Computed values

| crystal | space group | system | functional | remark | calculated direct band gap [eV] | experiment |
|---|---|---|---|---|---|---|
| SrCu2O2 | I41/amd | - | PBE | - | 1.80 | band gap = 3.3 eV |
| yttrium chloride | C2/m, #12 | - | r2SCAN+D3 | - | 5.19 | - |
| terbium indate | P6_3cm, #185 | on the r2SCAN structure | r2SCANh | 4f levels left out | 3.57 | - |
| orthorhombic dicalcium germanide | - | - | SCAN | - | 0.54 | - |
| half-Heusler DyNiSb | - | on the r2SCAN structure | an optimally tuned hybrid | 4f levels left out | 1.48 | - |
| Ba5In4Te4S7 | Imm2, #44 | on the r2SCAN+rVV10 structure | DD-RSH-CAM with spin-orbit coupling | - | 2.43 | band gap = 2.13 eV (optical absorption edge) |
| calcium magnesium orthosilicate olivine | - | - | B3LYP | - | 6.78 | - |
| rhombohedral bismuth triiodide | - | on the r2SCAN+rVV10 structure | QSGW with the vertex | - | 3.66 | smallest direct gap = 1.96 eV (single crystal, spectroscopic ellipsometry) |